Computed values

monoclinic NaAgV2O4F4 (P2/c)
functional: DFT-r2SCAN
V/N: 12.3 Å3/atom
expt.: volume 12.42 Å³/atom (100 K, diffraction)

tetragonal Sc2TiAl9 (P4/mmm)
functional: DFT-r2SCAN
dNN(Al–Al): 2.81 angstrom
NN Ti–Al separation: 2.81 angstrom
NN Sc–Al separation: 2.86 angstrom

triclinic RbAs2S4 (P-1)
functional: DFT-HSE06
computed electronic band gap: 2.47 eV

tetragonal Cu9ZnAl2 (P4/mmm)
functional: DFT-r2SCAN
abs. cross section per particle volume (small sphere in water, 400–700 nm): 26 μm²/μm³
abs. cross section per particle volume (small sphere in water, 700–1350 nm): 0.81 μm²/μm³